Q: What does DFT-HSE06 give for PrSmO3 (No. 10)?
A: The magnetic moment is 1.40 μB/atom.

Task: estimate the DFT-PBEsol result for HfZrNi2Al2 (Amm2).
Answer: density of states within about 0.4 eV of the Fermi level 0.520 states/eV per atom

Q: What does DFT-PBE give for Zr5Fe4As4 (No. 160)?
A: The magnetic moment is 0.00 μB/atom.

Task: estimate the DFT (LDA) result for GeReS2Se2 (No. 156) (lattice fixed to that of SnReS2Se2).
Answer: magnetic moment 0.12 μB/atom

Task: estimate the DFT-PBEsol result for ordered Ga0.25In0.75N (No. 215).
Answer: bulk modulus 146 GPa

Q: What does PET-OMAD-S (machine-learned potential) give for TaNbMo4P6 (No. 8) (biaxial ε_∥ = -1.5%, (100) plane)?
A: The volume is 14.3 Å³/atom.

Q: What does PBEsol+U give for Cu2GaAlO4 (No. 164)?
A: The volume is 10.6 Å³/atom.

Task: estimate the SevenNet-l3i5 (machine-learned potential) result for ZnTe (R3m).
Answer: energy relative to the wurtzite structure -10.61 meV/atom

Task: estimate the PET-OMAD-S (machine-learned potential) result for In2Hf2O7 (No. 227) (at a pressure of 6 GPa).
Answer: volume 12.0 Å³/atom

Q: What does rev-vdW-DF2 give for h-BN (P63/mmc) (-2% biaxial strain in the (0001) plane) (remark: doubtful)?
A: The hole mass (harmonic mean over directions) is 1.129 m_e and the energy relative to the unstrained cell is 25.78 meV/atom.

Task: estimate the rev-vdW-DF2 result for BiSbSe3 (No. 160).
Answer: elastic constant C44 25.49 GPa and Poisson's ratio (Hill average) 0.243

Q: What does PW91 give for ordered Sc0.5Al0.5N (No. 160)?
A: The electron effective mass is 1.92 m_e.

Task: estimate the AM05 result for Pd (Im-3m).
Answer: density of states within about 0.2 eV of the Fermi level 1.234 states/eV per atom, mean Fermi velocity 4.949 10⁵ m/s and energy relative to the I4/mmm structure 3.23 meV/atom

Q: What does DFT-r2SCAN give for Mn2CrVO6 (P21/m)?
A: The magnetic moment is 0.70 μB/atom.

Task: estimate the PET-OMat-S (machine-learned potential) result for GaIn3PSb2As (No. 6).
Answer: lowest optical phonon at the zone centre (negative if imaginary) 37.89 cm⁻¹

Q: What does PET-MAD-S 1.6 (machine-learned potential) give for a sheet of HfSSe?
A: The lowest optical phonon at the zone centre (negative if imaginary) is 116.2 cm⁻¹.

Q: What does RPBE give for HgCdSeTe (No. 160) (remark: doubtful)?
A: The elastic constant C44 is 10.18 GPa, the Poisson's ratio (Hill average) is 0.354, the longitudinal speed of sound in a polycrystal is 2.903 km/s, the transverse speed of sound in a polycrystal is 1.380 km/s and the elastic Debye temperature is 141.3 K.

Q: What does PBE+U give for LiFeSe2O8 (No. 12)?
A: The formation energy is -1.43 eV/atom.

Task: estimate the DFT-PBE result for CdZnSSe (No. 25) (biaxial ε_∥ = -1.6%, (001) plane).
Answer: lattice constant a 4.009 Å, lattice constant b 4.058 Å, lattice constant c 6.000 Å, density 4.913 g/cm³, mean distance to the nearest neighbour 2.452 Å and shortest distance from S to its first shell of neighbours 2.386 Å

Q: What does PET-OMAD-S (machine-learned potential) give for Ni3Au2Cd3 (No. 47) (+1.6% biaxial strain in (001), no Poisson relaxation) (remark: without LO-TO splitting)?
A: The highest zone-center phonon is 193 cm-1.

Q: What does DFT-PBEsol give for Pt4GeSi3 (R3) (on the lattice of Ni4GeSi3)?
A: The mean distance to the nearest neighbour is 2.329 Å and the mean distance from the Pt site to its 13 nearest neighbours is 2.613 Å.

Q: What does PBE+D3(BJ) give for VReSe4 (No. 187) (lattice fixed to that of WReSe4)?
A: The magnetic moment is 0.18 μB/atom.

Q: What does GLLB-SC give for In2O3 (No. 43)?
A: The calculated band gap is 2.20 eV.
In experiments on In2O3 (cubic, Ia-3), the band gap is 2.8 eV.

Q: What does DFT-PBEsol give for a 2D sheet of ordered CdS0.5Se0.5 (lattice fixed to that of Sn2SSe)?
A: The lowest optical phonon at the zone centre (negative if imaginary) is -106.8 cm⁻¹.

Q: What does PBE+D3(BJ) give for In3As2Sb (Imm2) (remark: doubtful)?
A: The elastic Debye temperature is 216.5 K.

Task: estimate the PET-OMat-S+D3(BJ) (machine-learned potential) result for ordered Sb2Se0.5Te2.5 (No. 166).
Answer: lowest optical phonon at the zone centre (negative if imaginary) 22.39 cm⁻¹

Task: estimate the SevenNet-l3i5 (machine-learned potential) result for CaTiO3 (No. 160).
Answer: volume 12.0 Å³/atom
In experiments on CaTiO3 (Pnma), the volume is 11.18 Å³/atom (diffraction).

Task: estimate the DFT-PBEsol result for RuNiSi4 (R-3m).
Answer: volume 14.0 Å³/atom

Q: What does PBE+D3(BJ) give for Al4N2PAs (No. 44)?
A: The density is 2.625 g/cm³, the mean distance to the nearest neighbour is 2.102 Å, the lattice constant a is 3.601 Å, the lattice constant b is 13.19 Å, the lattice constant c is 6.442 Å and the mean distance from the Al site to its 3 nearest neighbours is 2.114 Å.

Q: What does DFT (LDA) give for Au2Ni3In2 (No. 8)?
A: The formation energy is 0.00 eV/atom.

Q: What does PET-OMat-S (machine-learned potential) give for InGa2P2Sb (No. 44) (lattice fixed to that of InGa2As2Sb)?
A: The shear modulus (Hill average) is 28.65 GPa, the Young's modulus (Hill average) is 68.12 GPa, the Poisson's ratio (Hill average) is 0.189, the longitudinal speed of sound in a polycrystal is 4.130 km/s, the transverse speed of sound in a polycrystal is 2.558 km/s and the elastic Debye temperature is 277.6 K.

Task: estimate the DFT-r2SCAN result for Pb2Si4CGe5 (No. 156) (at a pressure of 6 GPa).
Answer: density of states within about 0.4 eV of the Fermi level 0.333 states/eV per atom